First-principles data

At the PET-OMat-S (machine-learned potential) level, VNbC2 (space group P-6) (remark: without LO-TO splitting) shows a highest Γ-point phonon frequency of 737 cm-1. According to DFT (PBE), WGe2 (space group I4/mmm) (remark: without LO-TO splitting) has a highest Γ-point phonon frequency of 257 cm-1. At the DFT (PBE) level, ordered Cd0.5Zn0.5S0.5Se0.5 (space group P3m1, trigonal) (remark: without LO-TO splitting) shows a highest Γ-point phonon frequency of 313 cm-1. At the DFT (PBE) level, Heusler AgAuZn2 (+2.4% biaxial strain in the (001) plane) (remark: without LO-TO splitting) shows a highest Γ-point phonon frequency of 172 cm-1. According to DFT (PBEsol), PbFCl-type FLaS (remark: without LO-TO splitting) has a highest Γ-point phonon frequency of 335 cm-1. At the DFT (PBE) level, cubic BaO3Zr (space group Pm-3m, cubic) (-2.25% biaxial strain in the (001) plane, other dimensions held) (remark: without LO-TO splitting) shows a highest Γ-point phonon frequency of 546 cm-1. In the lab, unstrained BaO3Zr (cubic perovskite, Pm-3m) shows a highest zone-centre phonon of 516 cm⁻¹ (single crystal, infrared reflectivity with Kramers-Kronig analysis). At the MACE-MPA-0 (machine-learned potential) level, OSZr (space group F-43m, cubic) (remark: without LO-TO splitting) shows a highest Γ-point phonon frequency of 368 cm-1. According to PET-MAD-S 1.6 (machine-learned potential), Br2CdCl4Cs2Sn (space group I4/mmm, tetragonal) (remark: without LO-TO splitting) has a highest Γ-point phonon frequency of 242 cm-1. According to DFT (PBEsol), β-Si3N4 (space group P63/m) (+2% uniaxial strain along [0001]) (remark: without LO-TO splitting) has a highest Γ-point phonon frequency of 1023 cm-1. Experimentally, unstrained Si3N4 (beta, P63/m) has a highest zone-centre phonon of 1045 cm⁻¹ (ceramic, 300 K, micro-Raman). According to Stillinger-Weber (force field), HgZnSeTe (space group P3m1) (+1.5% biaxial strain in the (11-20) plane) (remark: without LO-TO splitting) has a highest Γ-point phonon frequency of 287 cm-1. According to PBE+D3(BJ), Ga2TeSe (space group R3m) (at 3 GPa) (remark: without LO-TO splitting) has a highest Γ-point phonon frequency of 302 cm-1. According to DFT (PBEsol), zinc-blende InP (space group F-43m) (+3% biaxial strain in the (001) plane) (remark: without LO-TO splitting) has a highest Γ-point phonon frequency of 290 cm-1. In the lab, InP (F-43m) shows a highest zone-centre phonon of 304 cm⁻¹ (at room temperature, by Raman scattering, on a single crystal). According to MACE-MPA-0 (machine-learned potential), CO6Si2 (space group C2, monoclinic) (remark: without LO-TO splitting) has a highest Γ-point phonon frequency of 1142 cm-1. According to DFT-LDA, As3Ga2Tl (space group I-4m2, tetragonal) (remark: without LO-TO splitting) has a highest Γ-point phonon frequency of 256 cm-1. According to MACE-MPA-0 (machine-learned potential), Ba2O9Sn3Sr (space group Cmmm, orthorhombic) (remark: without LO-TO splitting) has a highest Γ-point phonon frequency of 695 cm-1. At the MACE-MPA-0 (machine-learned potential) level, Sr2HfTiO6 (space group Amm2) (remark: without LO-TO splitting) shows a highest Γ-point phonon frequency of 778 cm-1.